formula; space group; system; functional; remark; result; experiment
tetragonal Cu2ZnI4; I-42m; -; HSE06; -; calculated energy band gap 3.1 eV; Cu2ZnI4 (I-42m): band gap = 3.1 eV (film, optical absorption)
rhombohedral MgPb2Sn2S5; R3m; -; PET-OMat-S (machine-learned potential); -; compression modulus 55 GPa; -
Nb5Hf; C2/m; -1% uniaxial strain along [100]; PBEsol; without LO-TO splitting; maximum zone-center phonon frequency (no LO-TO splitting) 198 cm⁻¹; -
B27 hafnium monoboride; -; -; optB88-vdW; -; density of states N(E) averaged over approximately EF ± 0.2 eV 0.459 states/eV per atom; -
rhombohedral GeBi2Te4; R-3m; -1.5% uniaxial strain along [0001], other dimensions held; r²SCAN+rVV10; -; "E_strain 0.959 meV atom⁻¹; σ (uniaxial, tension positive) -0.659 GPa"; -
TiNbVW; F-43m; +1.5% biaxial strain in the (001) plane; vdW-DF3-opt2; -; cell volume per atom 16 Å³ per atom; -
orthorhombic HfRhSi2; Pmn21; -; PET-OMat-S (machine-learned potential); -; ΔHf -0.7 eV atom⁻¹; -
trigonal MgSnTe2; P3m1; -; SevenNet-l3i5 (machine-learned potential); -; cell volume per atom 36 Å³ per atom; -
Lu2TaNbO8; P2; -; PBEsol; -; cell volume per atom 12 Å³ per atom; -
W3Ge; P4/mmm; -; optPBE-vdW; -; ΔHf 0.4 eV atom⁻¹; -
monoclinic Sr2SeS2; C2/m; -; rMGGAC; -; harmonic mean of the directional hole effective masses 0.750 m_e; -
monoclinic TaNb5C3; Cm; -; LDA; -; calculated energy band gap 0.0 eV; -
LiCaCoH6; F-43m; -; LAK; -; ΔHf -0.5 eV atom⁻¹; -
trigonal TiMo3S4Te4; P3m1; +1% uniaxial strain along [11-20], other dimensions held; r²SCAN+D3(BJ); -; "mean nearest-neighbour distance 2.546 angstrom; minimum first-shell distance around S 2.376 angstrom; distance from S to its farthest first-shell neighbor 2.466 angstrom"; -
monoclinic Hf4NbVC6; C2/m; -; HISS; -; density of states N(E) averaged over approximately EF ± 0.4 eV 0.212 states/eV per atom; -
NbW2Ir3; P4/mmm; -; vdW-DF3-opt2; -; ΔHf -0.4 eV atom⁻¹; -
monoclinic Nb6Pt3CuNi2; C2/m; -; PET-OMAD-S (machine-learned potential); -; cell volume per atom 15 Å³ per atom; -
cubic Ca6TiO8; Fm-3m; -; WC; -; calculated minimum vertical band gap 3.504 eV; -
tetragonal SrPtZn; P4/nmm; -; rMS-RPBEl; -; calculated energy band gap 0.0 eV; -
tetragonal Sr2Fe2OS2F2; I4/mmm; -; r²SCAN; -; ΔHf -2.4 eV atom⁻¹; -
trigonal CdZn5S3Te3; P3m1; -; PBEsol; doubtful: two programs disagree under PBEsol; κph ∥ c at 300 K 1.567 W/m·K; -
orthorhombic RbH2I; Pmmn; -; PBEsol0; -; calculated energy band gap 6.2 eV; -
orthorhombic NbTiFe; Imma; -; MACE-MPA-0 (machine-learned potential); doubtful: it relaxed to a cell whose proportions differ from the given one's by over 8%; ΔHf -0.1 eV atom⁻¹; -
RhZn2Ga; P63/mmc; -; BLYP; doubtful: it includes the strain energy of another functional's geometry; ΔHf -0.3 eV atom⁻¹; -